DFT results

Measurements on unstrained Ag (P63/mmc) find a = 2.93, c = 4.79 Å (diffraction). Measurements on unstrained Ag (cubic close-packed, Fm-3m) find a density of 10.5 g/cm³. According to r2SCAN, hcp metallic silver (P6₃/mmc) (-0.75% biaxial strain in the (11-20) plane) has a cell parameter a of 2.899 Å, a ρ of 10.39 g cm⁻³ and an out-of-plane strain ε⊥ for the (112̄0) orientation of 0.755 %.
At the HSE06@PBE level, a sheet of WMoO6 (+1.6% biaxial strain in its plane) (remark: doubtful) shows a VBM depth below vacuum of 9.4 eV.